crystal  space group  case  method  remark  result  experiment
(11-20) Sc4NiCu2Ga surface  R-3m  t_film = 9.1 Å  PET-OMat-S (machine-learned potential)  -  surface energy 1.12 J/m2  -
HfTe4  P4/mcc  -  PET-OMAD-S (machine-learned potential)  -  elastic constant C44 14.16 GPa; Poisson's ratio (Hill average) 0.210; longitudinal speed of sound in a polycrystal 2.959 km/s; transverse speed of sound in a polycrystal 1.794 km/s; elastic Debye temperature 188.5 K  -
L10 FeNi  P4/mmm  (110) surface, 3.5 Å film  mBEEF  -  density of states within about 0.2 eV of the Fermi level 0.885 states/eV per atom; spin polarisation near the Fermi level -68.72 %; largest spin moment on one atom 3.057 μB  -
Cs3KNa2P3H3  R3  -  HSE06 hybrid DFT  -  energy of mixing from CsNaPH and CsKPH in the P3m1 structure 0.747 meV/atom  -
ordered Ga0.25Al0.75N  I-42m  substitutional O on the N site, substituted fraction x = 1/20  DFT-LDA  -  calculated widest gap near the Fermi level 3.240 eV; calculated gap between filled and empty levels 0.000 eV  Ga0.25Al0.75N (alloy, wurtzite, P63mc): band gap 5.25 eV (film, 300 K, deep-UV photoluminescence)
La3Pd2CuIn3  P-62m  -  r2SCAN meta-GGA  -  lattice constant a 7.724 Å; lattice constant c 4.166 Å; density 8.005 g/cm³; mean distance to the nearest neighbour 2.944 Å; shortest distance between two atoms 2.780 Å  -
SrBi2S6  P-31m  -  TM  -  formation energy -0.39 eV/atom  -
K2HfTeO6  Fm-3m  neutral missing Hf atom, 40-atom host supercell  DFT (PBEsol)  doubtful: the moment doesn't fit the electron count, so bands are partly filled on this k-mesh  net spin moment of the cell 2.667 μB; largest spin moment on one atom 0.258 μB  -
Ti3PdNi2  P4/mmm  -  DFT (PBEsol)  -  lowest optical phonon at the zone centre (negative if imaginary) 83.59 cm⁻¹  -
LaZr4Se8  R-3m  substitutional Ti on the Zr site (site 2 of 2), substituted fraction x = 1/16  HSE06 hybrid DFT  -  density of states within about 0.4 eV of the Fermi level 0.339 states/eV per atom  -
ordered Y3Sc0.5Ga0.5N4  R-3m  neutral interstitial Y, 48-atom cell, μi = μi(pure element)  optPBE-vdW  doubtful: it includes the strain energy of another functional's geometry  formation energy 6.57 eV  -
Mg2TaPd9  P4/mmm  neutral missing Pd atom (site 1 of 4), 24-atom cell, μi = μi(pure element)  DFT (PBEsol)  -  formation energy 2.12 eV  -